Calculated properties

tetragonal Cu4Ni (I4/m) | PET-OMAD-S (machine-learned potential) (remark: without LO-TO splitting) | highest-frequency Γ mode without LO–TO splitting: 242 cm-1
hexagonal NbNi3 (P6_3/mmc) | DFT (r2SCAN) | electronic density of states near the Fermi level (within about 0.2 eV): 0.534 states/eV per atom
Ca3MgN (Pm-3m), on the lattice of Sr3MgN | optB88-vdW | electronic density of states near the Fermi level (within about 0.2 eV): 0.745 states/eV per atom
RbLiSnCl6 (P312), at 2 GPa | DFT (r2SCAN) (remark: without LO-TO splitting) | highest-frequency Γ mode without LO–TO splitting: 338 cm-1
tetragonal InTa3 (P4/mmm), +0.8% uniaxial strain along [001] | HSE12s | electronic density of states near the Fermi level (within about 0.2 eV): 0.430 states/eV per atom | mean carrier speed at the Fermi energy: 4.657 10⁵ m/s
KNaPb2Br6 (R3), +1.6% uniaxial strain along [1-100] | DFT (r2SCAN) | static relative permittivity: 19
monoclinic Bi6S2Se2Te5 (C2/m) | r²SCAN+D3(BJ) | calculated VBM–CBM gap: 0.8 eV
cubic NSi2Sr6 (Fm-3m) | PET-OMAD-S (machine-learned potential) | ΔH_f: -0.4 eV atom⁻¹
rhombohedral Cu6HgIr2Mg3 (R3m) | BEEF-vdW | electronic density of states near the Fermi level (within about 0.4 eV): 0.422 states/eV per atom | excess enthalpy over a mechanical mixture of R-3m Mg2IrCu3 and R-3m Hg2IrCu3: -16.49 meV per atom
ZnAu2Sn (Fm-3m) | DFT-PBEsol (remark: without LO-TO splitting) | highest-frequency Γ mode without LO–TO splitting: 107 cm-1
tetragonal AgAs2Sb (I-42d) | DFT-PBEsol | lowest q = 0 optical phonon frequency ν_opt (minus sign if imaginary): 26.72 cm-1
orthorhombic MnTi3 (Immm), at 3 GPa | hybrid DFT (HSE06) | calculated VBM–CBM gap: 0.0 eV
trigonal CdHgSeTe (P3m1) | PET-OMat-S (machine-learned potential) | B_0: 37 GPa
antifluorite lithium oxide, +0.8% biaxial strain in the (110) plane | r²SCAN+D3(BJ)-ATM (remark: without LO-TO splitting) | highest-frequency Γ mode without LO–TO splitting: 554 cm-1 [experimental value: unstrained Li2O (antifluorite, Fm-3m): highest zone-centre phonon = 520 cm⁻¹ (powder, Raman spectroscopy)]
V2CGe (P63/mmc) | DFT-PBEsol | ρ(300 K): 23 μΩ cm [experimental value: resistivity = 36 μΩ cm (300 K)]
triclinic AlCu2GaS3Se (P1) | DFT-PBEsol (remark: doubtful) | average electronic part of the relative permittivity: 8.249 | direction-averaged n(0): 2.872
monoclinic BrI2In (Cm) | HSE06+D3 | lowest q = 0 optical phonon frequency ν_opt (minus sign if imaginary): 24.81 cm-1
cubic lithium chloride (F-43m) | hybrid DFT (HSE06) | calculated minimum direct band gap: 7.380 eV [experimental value: LiCl (rock salt, Fm-3m): band gap = 9.4 eV (mostly low-temperature values)]
rhombohedral ordered ScSe0.5S0.5 (R3m) | PET-OMAD-S (machine-learned potential) (remark: without LO-TO splitting) | highest-frequency Γ mode without LO–TO splitting: 306 cm-1
orthorhombic copper germanium selenide, -0.5% biaxial strain in the (010) plane | DFT (r2SCAN) | cell volume per atom: 21 Å^3/atom [experimental value: unstrained Cu2GeSe3 (Cc): volume = 21.48 Å³/atom (293 K, diffraction)]
cubic ClNa3O4Te (P-43m) | DFT (r2SCAN) (remark: doubtful) | orientationally averaged effective hole mass (harmonic average): 3.044 m_0
trigonal Al2GaP3 (P3m1), +3% uniaxial strain along [0001] | DFT (LDA) | cell volume per atom: 20 Å^3/atom
orthorhombic BrCl5CsSiTl (Imm2) | r²SCANh | cell volume per atom: 29 Å^3/atom
tetragonal CuRh (P4/mmm) | vdW-DF2 | electronic density of states near the Fermi level (within about 0.2 eV): 1.486 states/eV per atom | mean carrier speed at the Fermi energy: 3.008 10⁵ m/s | electron spin polarization in an energy window around E_F: -38.24 % | maximum local spin moment: 0.665 μB